## Pb₇SnS₆Se₂ (space group C2/m, no. 12), -1.5% isotropic strain within the (100) plane
HSE06 hybrid DFT results
lattice constant a: 14.27 Å
lattice constant b: 4.176 Å
lattice constant c: 14.48 Å
density: 7.498 g/cm³
mean distance to the nearest neighbour: 2.953 Å
shortest distance from Se to its first shell of neighbours: 3.027 Å

## Rh₄BiP₃S₄ (space group R3, no. 146), 50% unlike-species pairs, P1 ordering
HSE06 hybrid DFT results
lattice constant a: 8.164 Å
lattice constant c: 10.08 Å
density: 7.269 g/cm³
mean distance to the nearest neighbour: 2.260 Å

## LaMnWO₆ (space group Cc, no. 9)
PBE+U results
lattice constant a: 5.202 Å
lattice constant b: 9.256 Å
lattice constant c: 10.38 Å
β of the conventional cell: 91.10 °

## CaZn₂O₃ (space group P3m1, no. 156), 12 GPa
GGA-PBEsol results
lattice constant a: 3.258 Å
lattice constant c: 8.070 Å
density: 4.899 g/cm³
mean distance to the nearest neighbour: 1.951 Å
shortest distance from Zn to its first shell of neighbours: 1.904 Å
longest distance from Zn to its first shell of neighbours: 1.970 Å

## W4Mo3 (space group R-3m), -1.2% biaxial strain in the (0001) plane
r2SCAN meta-GGA results
lattice constant a: 4.418 Å
lattice constant c: 19.37 Å
density: 15.57 g/cm³
mean distance to the nearest neighbour: 2.711 Å
shortest distance from Mo to its first shell of neighbours: 2.710 Å
longest distance from Mo to its first shell of neighbours: 2.770 Å

## Rb₂PbCd₂Se₄ (space group C2/m, no. 12)
r2SCAN meta-GGA results
lattice constant a: 16.63 Å
lattice constant b: 4.405 Å
lattice constant c: 8.240 Å
density: 5.360 g/cm³
mean distance to the nearest neighbour: 2.884 Å
β of the conventional cell: 109.4 °

## TiPt₄S₄Se₆ (space group P3m1, no. 156)
r2SCAN+D3(BJ) results
lattice constant a: 3.626 Å
lattice constant c: 26.93 Å
density: 7.747 g/cm³
mean distance to the nearest neighbour: 2.464 Å

## MnFe3Co2Ni2 (space group Amm2), at 10 GPa
GGA-PBEsol results
lattice constant a: 2.425 Å
lattice constant b: 9.698 Å
lattice constant c: 6.910 Å
density: 9.355 g/cm³
mean distance to the nearest neighbour: 2.393 Å
shortest distance from Fe to its first shell of neighbours: 2.415 Å

## Cr₃NbHf₂N₆ (space group P3m1, no. 156), 2.5 GPa
GGA-PBEsol results
lattice constant a: 3.067 Å
lattice constant c: 14.32 Å
density: 9.821 g/cm³
mean distance to the nearest neighbour: 2.110 Å
shortest distance from Nb to its first shell of neighbours: 2.193 Å
longest distance from Nb to its first shell of neighbours: 2.201 Å

## TaAg₅Zn₄ (space group P4/mmm, no. 123)
r2SCAN meta-GGA results
lattice constant a: 2.876 Å
lattice constant c: 19.21 Å
density: 10.26 g/cm³
mean distance to the nearest neighbour: 2.767 Å

## BaAg₂SiO₃Se (space group Cmm2, no. 35), -1% isotropic strain within the (100) plane
HSE06 hybrid DFT results
lattice constant a: 8.024 Å
lattice constant b: 9.268 Å
lattice constant c: 7.785 Å
density: 5.830 g/cm³
mean distance to the nearest neighbour: 2.036 Å
shortest distance from Ba to its first shell of neighbours: 2.685 Å

## InGa₃N₂As₂ (space group R3m, no. 160), 8 GPa
r2SCAN meta-GGA results
lattice constant a: 3.546 Å
lattice constant c: 36.55 Å
density: 6.280 g/cm³
mean distance to the nearest neighbour: 2.136 Å

## ScIn₃AlN₅ (space group Imm2, no. 44)
HSE06 hybrid DFT results
lattice constant a: 3.429 Å
lattice constant b: 3.430 Å
lattice constant c: 24.00 Å
density: 5.724 g/cm³
mean distance to the nearest neighbour: 2.074 Å

## SrV2MoO8 (space group C2/m), -2.25% biaxial strain in the (010) plane
r2SCAN meta-GGA results
lattice constant a: 9.389 Å
lattice constant b: 5.673 Å
lattice constant c: 6.606 Å
density: 3.902 g/cm³
mean distance to the nearest neighbour: 1.797 Å
shortest distance from Mo to its first shell of neighbours: 1.939 Å

## RbTe (space group Pbam)
HSE06 hybrid DFT results
lattice constant a: 5.959 Å
lattice constant b: 11.26 Å
lattice constant c: 4.891 Å
density: 4.314 g/cm³
mean distance to the nearest neighbour: 3.243 Å
expt.: a = 11.151, b = 5.854, c = 4.821 Å (Rietveld refinement of powder diffraction data, on the paper's own axes)

## ordered In₀.₅Al₀.₅P (space group P-4m2, no. 115), under uniaxial strain of +3% in the [001] direction
GGA-PBEsol results
lattice constant a: 3.967 Å
lattice constant c: 5.838 Å
density: 3.682 g/cm³
mean distance to the nearest neighbour: 2.428 Å
shortest distance from P to its first shell of neighbours: 2.392 Å
longest distance from P to its first shell of neighbours: 2.537 Å